AgRhS₂ (space group #164), in the NaRhS₂ lattice
functional: PBEsol
remark: without LO-TO splitting
top zone-centre optical mode: 293 1/cm

Ni₂HfGe₂ (space group #139)
functional: r2SCAN
lowest Γ-point phonon frequency excluding acoustic modes (imaginary reported as negative): 98.56 1/cm
basal-plane resistivity due to electron-phonon scattering at 300 K: 25.60 uOhm cm
300 K lattice-scattering resistivity along c: 13.52 uOhm cm
λe-ph: 0.422
conduction-electron mean free path at 300 K: 5.931 nm

monoclinic zirconium(IV) oxide (space group #14), -2.4% [010] uniaxial strain
functional: PET-OMat-S (machine-learned potential)
energy difference ΔE with respect to the unstrained lattice: 4.426 meV/atom
uniaxial stress (tension positive): -5.081 GPa

LiYCl₄ (space group #12), -1% [010] uniaxial strain
functional: r2SCAN+D3(BJ)
energy difference ΔE with respect to the unstrained lattice: 0.406 meV/atom
uniaxial stress (tension positive): -0.524 GPa

Sr₂SnO₄ (distrontium stannate) (space group #55)
functional: PBEsol
maximum phonon frequency at Γ (simulation cell): 582.5 1/cm

trigonal barium silicide, uniaxial ε_[0001] = +2.4%, ε⊥ = 0
functional: PET-OMat-S (machine-learned potential)
remark: without LO-TO splitting
top zone-centre optical mode: 390 1/cm
lab value: BaSi2 (orthorhombic, Pnma): highest zone-centre phonon 486 cm⁻¹ (film, Raman microscopy)

Ba₂ZrSnO₆ (space group #225)
functional: HSE06
volumetric mass density: 6.725 g/cm^3
⟨dNN⟩: 2.243 Å
unit-cell parameter a: 8.308 Å
mean nearest-neighbour (NN) distance of barium for a coordination number of 12: 2.937 Å

NiHgF₆ (space group #148)
functional: LDA+U
lowest Γ-point phonon frequency excluding acoustic modes (imaginary reported as negative): 107.1 1/cm

CdZnO2 (space group C222)
functional: PBEsol
remark: without LO-TO splitting
top zone-centre optical mode: 514 1/cm

VRu2 (space group Immm), -1.6% biaxial strain in the (100) plane
functional: PBEsol
calculated bandgap: 0.00 eV

In₂Ga₂SbAs₃ (space group #156)
functional: HISS+SOC
remark: doubtful
calculated bandgap: 0.26 eV

Y2CuAgC (space group P4/mmm)
functional: r2SCAN
unit-cell parameter a: 4.969 Å
c lattice constant: 3.823 Å
volumetric mass density: 6.357 g/cm^3
⟨dNN⟩: 2.385 Å
mean nearest-neighbour (NN) distance of silver for a coordination number of 22: 3.580 Å